orthorhombic Al2 O5 Si1 (Pnnm), temperature: 300 by Boltzmann equation in PET-MAD, on a structure that the potential relaxed and DFT didn't => share of the lattice thermal conductivity that is tunnelling between modes at 300 K by the Boltzmann equation in a learned potential 7.67 %, share of the heat-carrying phonons' scattering that is by four-phonon collisions at 300 K by the Boltzmann equation in a learned potential 4.4 %, free path beyond which half of the heat is carried at 300 K by the Boltzmann equation in a learned potential 47.9 nm, lattice thermal conductivity along a at 300 K by the Boltzmann equation in a learned potential 7.42 W/(m K), lattice thermal conductivity along b at 300 K by the Boltzmann equation in a learned potential 13.07 W/(m K), lattice thermal conductivity along c at 300 K by the Boltzmann equation in a learned potential 11.14 W/(m K) [expt.: thermal conductivity = 6.57 W/(m K) (polycrystal, 303 K, steady-state), thermal conductivity = 11 W/(m K) (andalusite, single crystal, 273 K, crystal orientation unknown)]